First-principles data

Crystal & Symmetry & System & Method & Remark & Result & experiment \\
\hline
PtAuAg₁₀ & Cm, monoclinic & - & r²SCAN-L & doubtful: it includes the strain energy of another functional's geometry & formation energy referenced to the Amm2 phases of AuAg₅ and PtAg₅ -5.109 meV atom⁻¹ & - \\
(110) Ti₃Ta₂Ru₄Co surface & P4mm, tetragonal & 6.4 Å film & r²SCAN & - & work function 4.58 eV & - \\
MgHg2SeTe2 & Cm & (010) surface, 6.8 Å film & HSE06 & - & E_surf 0.22 J/m² & - \\
InAlSe₃ & R3m, rhombohedral & - & LDA & - & mean atomic volume 24.6 Å^3/atom & - \\
Mn3Sn2 & R-3m & (10-11) surface, 4.5 Å film & r²SCAN & not the ground state; doubtful & E_surf 0.90 J/m² & - \\
AgCuSb & P4/nmm, tetragonal & - & r²SCAN & - & mean atomic volume 18.8 Å^3/atom & - \\
Ti₂Sn & - & (10-10) surface slab, about 8 Å thick, with Ga for the outermost Sn & LDA (VWN) & - & mean density of states in a window of roughly ±0.2 eV centred on EF 1.380 states/eV per atom; maximum local spin moment 0.000 μ_B & - \\
CaLa2Ru & C2/m & (100) surface, 18.8 Å film & r²SCAN & - & work function 2.69 eV & - \\
RbScTe₂ & P6₃/mmc, hexagonal & neutral Rb self-interstitial (Rbᵢ), 32-atom cell & TM & doubtful & M_tot per cell 0.269 μ_B; maximum local spin moment 0.022 μ_B & - \\
ThNAt & P4/nmm & - & rVV10 & - & CBM effective mass 0.80 m_e & - \\
(11-20) Ti₃VAl₂N₂ surface & P3m1, trigonal & 4.4 Å film & PBEsol & - & E_surf 2.42 J/m² & - \\
Sr₃RuC₄ & C2/m, monoclinic & - & PET-OMat-S (machine-learned potential) & - & mean atomic volume 18.9 Å^3/atom & - \\
calcium orthogermanate (Ca₂GeO₄) & Fddd, orthorhombic & In atom occupying a Ge lattice site (In_Ge), 1 in 4 & HSE12 & - & computed widest DOS gap near the Fermi level EF 4.033 eV; computed ε(lowest unoccupied) − ε(highest occupied) 1.169 eV; M_tot per cell 1 μ_B; maximum local spin moment 0.238 μ_B & - \\
Zr₂TiMo₃N₆ & P312, trigonal & neutral Mo vacancy (V_Mo) (site 1 of 3), 36-atom cell & r²SCAN & - & mean radial displacement of the defect's first coordination shell (positive outward) 0.097 angstrom; largest displacement of a host atom 0.316 angstrom & - \\
Y₄PtAl₃ & Pmm2, orthorhombic & Cu atom occupying a Pt lattice site (Cu_Pt), 1 in 4 & rev-vdW-DF2 & - & mean density of states in a window of roughly ±0.4 eV centred on EF 0.903 states/eV per atom & - \\
PbAt₂ & P6₃mc, hexagonal & 2D slab, 1 layer & mBEEF & doubtful: it includes the strain energy of another functional's geometry & heat of formation -0.86 eV atom⁻¹ & - \\
SrAu₂SiTe₃Se & P1, triclinic & - & PBEsol & - & CBM effective mass 0.46 m_e & - \\
(10-11) Rh₂ZnSn₄ surface & R-3m, rhombohedral & 7.4 Å film & PBEsol & - & mean density of states in a window of roughly ±0.2 eV centred on EF 0.540 states/eV per atom & - \\
Ti₂WNb₂C₅ & R3m, rhombohedral & neutral C vacancy (V_C) (next to 3 Nb and 3 Ti), 40-atom cell & r²SCAN & - & mean density of states in a window of roughly ±0.4 eV centred on EF 0.294 states/eV per atom & - \\
AgCd2AlS4 & I-42m & - & PBEsol & without LO-TO splitting & ω_max(Γ) 422 1/cm & - \\
(100) Rb₂MnHgCl₆ surface & Fm-3m, cubic & 14.4 Å film & r²SCAN+rVV10 & not the ground state & E_vac − E_CBM 5.12 eV & - \\
MgPt₄Pd₄ & I4/mmm, tetragonal & - & MACE-MPA-0 (machine-learned potential) & - & bulk modulus 177 GPa & - \\
MgCrF₆ & R-3, rhombohedral & In atom occupying a Cr lattice site (In_Cr), 1 in 4 & r²SCAN & doubtful & substitutional energy 2.71 eV & - \\
Ba₂PbPdO₄ & I4/mmm, tetragonal & - & r²SCAN & doubtful: two programs disagree under PBEsol & formation energy referenced to the I4/mmm phases of Ba₃PdO₄ and Pb₃PdO₄ -85.60 meV atom⁻¹ & - \\
In2Al2PAs3 & P-4m2 & Sn substituting for P, 1 in 4 & DD-RSH-CAM & doubtful: the k-mesh, or the interpolation on it, may be too coarse & computed widest DOS gap near the Fermi level EF 0.528 eV; M_tot per cell 1 μ_B; maximum local spin moment 0.213 μ_B & - \\
MgLaCu₂Ga₂ & P-3m1, trigonal & - & HISS & - & mean density of states in a window of roughly ±0.2 eV centred on EF 0.449 states/eV per atom & - \\
Al₂₁Si₂P₁₀As₉ & P1, triclinic & middle pair & r²SCAN & doubtful & pair interaction energy (negative = attractive) -0.091 eV & - \\
barium manganese tungstate (Ba₂MnWO₆) & I4/mmm, tetragonal & S atom occupying an O lattice site (S_O), 1 in 18 & r²SCAN & not the ground state & M_tot per cell 15 μ_B; maximum local spin moment 4.316 μ_B & - \\
GaS & R-3m & Al substituting for Ga, 7.14% Al & LDA & - & computed widest DOS gap near the Fermi level EF 1.381 eV; computed ε(lowest unoccupied) − ε(highest occupied) 1.381 eV & GaS (3-layer polytype, R-3m): band gap 2.55 eV (film, room-temperature photoluminescence) \\
Ti₃AlC & R-3m, rhombohedral & Cd atom occupying an Al lattice site (Cd_Al), 1 in 7 & PET-MAD-S 1.6 (machine-learned potential) & - & substitutional energy 0.71 eV & - \\
Ag3Cu2Al & P3m1 & neutral Al-on-Cu antisite (site 2 of 2), 24-atom cell, from the pure elements & GAM & doubtful: it includes the strain energy of another functional's geometry & ΔEf -0.40 eV & - \\
RbNaMgO2 & C2/c & - & LDA & - & CBM effective mass 0.34 m_e & - \\